First-principles data

Within DFT (LDA), intermetallic CoSn₂ (I4/mcm) is found to have a volume of 17.3 Å³ per atom. Experiment gives it a volume of 18.42 Å³/atom (diffraction).
Within DD-RSH-CAM+SOC, IrSbP (P2₁/c) ((001)-plane biaxial strain: +1.5%) is found to have a calculated smallest direct gap of 1.086 eV.
Within optB86b-vdW, BiSbTe₃ (C2/m) (remark: doubtful: it includes the strain energy of another functional's geometry) is found to have an energy of mixing from Sb2Te3 and Bi2Te3 in the P-3m1 structure of 1.362 meV/atom.
Within CHGNet 0.3.0 (machine-learned potential), Pb₂SeTe (R3̄m) is found to have a lowest optical phonon at the zone centre (negative if imaginary) of 11.42 cm⁻¹.
Within N12, weberite-type La3TaO7 (Cmcm) (-0.5% uniaxial strain along [100]) is found to have an energy relative to the unstrained cell of 0.232 meV/atom and a uniaxial stress, positive in tension of -0.896 GPa.
Within rVV10, ZrNbCN (R3m) is found to have a volume of 12.0 Å³ per atom.
In2Al2P3As (R3m) (+2% uniaxial strain along [0001]) was studied in DFT (r2SCAN) (remark: doubtful), where its mean electronic relative permittivity equals 8.820 and its long-wavelength refractive index (mean over directions) equals 2.970.
tungsten titanium molybdenum selenide (W₂TiMoSe₈) (Pmm2) was studied in GFN1-xTB (tight binding) (remark: doubtful: it relaxed to a cell whose proportions differ from the given one's by over 8%; without LO-TO splitting), where its highest zone-center phonon frequency equals 301 cm⁻¹.
Within r2SCAN-L, Ga₃SbN₃As (P3m1) is found to have a volume of 16.0 Å³ per atom.
Rb₂H₂Te (C2/c) was studied in DFT-PBEsol, where its bulk modulus equals 13 GPa.
magnesium mercury oxide (MgHg₂O₃) (Immm) was studied in DFT-PBEsol, where its lowest optical phonon at the zone centre (negative if imaginary) equals 64.57 cm⁻¹.
Within PET-OMat-S (machine-learned potential), Mg3Ir2ZnSi2 (P3m1) is found to have a shear modulus (Hill average) of 69.96 GPa, a Young's modulus (Hill average) of 174.3 GPa, an elastic constant C11 of 249.8 GPa, an elastic constant C12 of 112.1 GPa, an elastic constant C13 of 48.92 GPa and an elastic constant C33 of 159.1 GPa.
niobium titanium molybdenum silicide (NbTiMo₂Si₄) (Pm) was studied in rev-vdW-DF2 (remark: doubtful: it includes the strain energy of another functional's geometry), where its formation energy equals -0.39 eV per atom.
O1-NiO₂ (applied [11̄00]–[0001] shear of +2.4%) was studied in rVV10 (remark: doubtful: it relaxed to a cell whose proportions differ from the given one's by over 8%), where its energy relative to the unstrained cell equals 0.200 meV/atom and its shear stress equals 0.258 GPa.
Within DFT (r2SCAN), Al₄InN₄Sb (R3m) is found to have a density of 4.563 g/cm³, a mean distance to the nearest neighbour of 1.991 Å, a lattice constant a of 3.169 Å, a lattice constant c of 50.28 Å and a mean distance from the N site to its 4 nearest neighbours of 1.945 Å.
Within SevenNet-0 (machine-learned potential), Ti4In3 (P6/mmm) is found to have a shear modulus (Hill average) of 57.60 GPa, a Young's modulus (Hill average) of 150.9 GPa, an elastic constant C11 of 243.7 GPa, an elastic constant C12 of 133.3 GPa, an elastic constant C13 of 72.89 GPa and an elastic constant C33 of 178.7 GPa.
Within hybrid DFT (HSE06), scandium zirconium nitride (Sc₂ZrN₃) (Immm) (-1.5% strain along the [010] axis, no transverse cell relaxation) is found to have a lowest optical phonon at the zone centre (negative if imaginary) of 222.4 cm⁻¹.
Within GW (G0W0 from HSE06), wolframite-type TaScO₄ (P2/c) (-1% strain applied along the [010] axis) is found to have a calculated band gap of 6.49 eV.
Hg₃Sb₂AsP₃ (P31m) was studied in HSE06+D3(BJ) (remark: doubtful: it relaxed to a cell whose proportions differ from the given one's by over 8%), where its density of states within about 0.4 eV of the Fermi level equals 0.164 states/eV per atom and its highest zone-centre vibration of the computed cell equals 378.6 cm⁻¹.
Within SevenNet-0 (machine-learned potential), potassium strontium niobium oxide (KSrNb₂O₆) (P4/mmm) is found to have a volume of 13.5 Å³ per atom.
Within EAM (force field), Ta (Im3̄m) (+1% strain applied along the [001] axis) is found to have a volume of 18.1 Å³ per atom. When unstrained Ta (Im-3m) is measured, the volume is 18.01 Å³/atom (diffraction).
strontium bismuth titanium oxide (SrBi₂TiO₆) (R3) (pressurized to 4 GPa) was studied in DFT (r2SCAN) (remark: without LO-TO splitting), where its highest zone-center phonon frequency equals 654 cm⁻¹.
Within DFT (r2SCAN), intermetallic TiAgAl₂ (P4/mmm) is found to have a bulk modulus of 117 GPa.
intermetallic LaGaAl (P6̄m2) was studied in hybrid DFT (HSE06), where its density of states within about 0.2 eV of the Fermi level equals 0.432 states/eV per atom, its mean Fermi velocity equals 5.971 10⁵ m/s, its shear modulus (Hill average) equals 56.11 GPa, its Young's modulus (Hill average) equals 132.1 GPa, its elastic constant C11 equals 162.5 GPa and its elastic constant C12 equals 37.16 GPa.
Within optB86b-vdW, barium cobalt rhodium germanide (BaCoRhGe₂) (I4̄m2) is found to have a density of states within about 0.2 eV of the Fermi level of 0.338 states/eV per atom.
Within RPA@r2SCAN, L21 InNi₂Ti is found to have a formation energy of -0.36 eV per atom. As measured, it has a formation enthalpy of -114 kJ/mol (by high-temperature direct reaction calorimetry).
thallium tin sulfide (Tl₂Sn₂S₃) (C2/m) was studied in PET-MAD-S 1.6 (machine-learned potential), where its formation energy equals -0.49 eV per atom.
Within r2SCAN+rVV10, Cd₂Li₂BrCl₅ (P1) (remark: doubtful) is found to have a hole mass (harmonic mean over directions) of 2.061 m_e.
NiGeN₂ (P6₃/mmc) was studied in DFT (LDA), where its volume equals 9.9 Å³ per atom.
InAl3Sb4 (Amm2) was studied in DFT (r2SCAN), where its lowest optical phonon at the zone centre (negative if imaginary) equals 39.99 cm⁻¹, its mean lattice thermal conductivity at 300 K equals 22.15 W/(m K) and its mean lattice thermal conductivity at 300 K with a single isotope of each element equals 22.52 W/(m K).
KAcSeTe (R3m) was studied in BEEF-vdW, where its volume equals 39.1 Å³ per atom.
Within DFT (LDA), intermetallic Ti₃Fe (Immm) is found to have a lowest optical phonon at the zone centre (negative if imaginary) of 157.3 cm⁻¹.